CrMnAgCl$_6$ (space group P$\bar{3}$1c, no. 163); r2SCAN+U; volume: 22.6 Å³/atom
TiNi6Ge (space group P4/mmm); r2SCAN; volume: 11.2 Å³/atom
Ga$_4$GeS$_7$ (space group Pc, no. 7); r2SCAN; volume: 23.1 Å³/atom
InY$_3$O (space group Ama2, no. 40); r2SCAN+rVV10; volume: 25.4 Å³/atom
MnPt5Au2 (space group I4/mmm); r2SCAN; volume: 15.7 Å³/atom
Sc$_3$Ge$_2$S (space group Immm, no. 71); r2SCAN; volume: 19.9 Å³/atom
C$_6$H$_{14}$F$_2$MoN$_2$O$_4$ (space group C2/c, no. 15); r2SCAN+rVV10; volume: 9.1 Å³/atom [experimental value: volume = 9.67 Å³/atom (173 K, diffraction)]
AuLa$_4$O$_7$ (space group C2/m, no. 12); r2SCAN; volume: 15.9 Å³/atom